First-principles data

Crystal, Space group, Case, Functional, Calculated smallest valence-to-conduction band gap at the same k-point [eV], observed
ordered Si0.75Sn0.25, "P-4m2, #115", -, HSE03, 0.915, -
MgCdPbGeO6, R3, -, DFT-PBE, 0.767, -
rhombohedral KNbO3, R3m, -1% uniaxial strain along [0001], DFT (LDA), 3.209, -
CsCl-type RbI, Pm-3m, -, DFT-PBE, 3.564, "RbI (rocksalt, Fm-3m): band gap 6.1 eV"
ordered ZnS0.5Te0.5, "P3m1, #156", "(11-20) biaxial strain, ε = -2.25%", DFT-PBEsol, 0.161, -
PbBi2SnO6, "R32, #155", -, DFT-PBEsol, 0.782, -
SiO2 (silicon(IV) oxide), "Fd-3m, #227", "uniaxial strain ∥ [001]: +3.6%, transverse dimensions constant", DFT-PBE, 5.414, "unstrained SiO2 (P42/mnm): optical gap 8.75 eV (single crystal, 290 K, optical absorption threshold)"
HfTiZr2O8, "I-42m, #121", -, B3LYP, 5.547, -
rutile hafnium(IV) oxide, -, -, TPSS, 4.102, "HfO2 (monoclinic, P21/c): smallest direct gap 5.61 eV (powder, 300 K, diffuse reflectance)"
Ge2Si, "Imma, #74", -, HSE06@PBE, 0.976, -
Zn3P2O8, "C2/c, #15", uniaxial strain ε = +0.8% along [010], DFT-PBE, 3.419, -
ordered In0.75Ga0.25Te, "P3m1, #156", "(0001) biaxial strain, ε = -1%", TASK, 1.320, -
In2AlAs3, "P3m1, #156", "uniaxial strain ∥ [1-100]: -3%, transverse dimensions constant", PBE+D3(BJ), 0.257, -
RbLiTa2O6, "R32, #155", in the unit cell of KLiTa2O6, DFT-PBEsol, 2.421, -
SnSi3C4, P-43m, +0.5% biaxial strain in the (111) plane, PBE0@PBE, 3.115, -
LiBiWO6, "Imma, #74", -, r2SCAN+rVV10, 2.021, -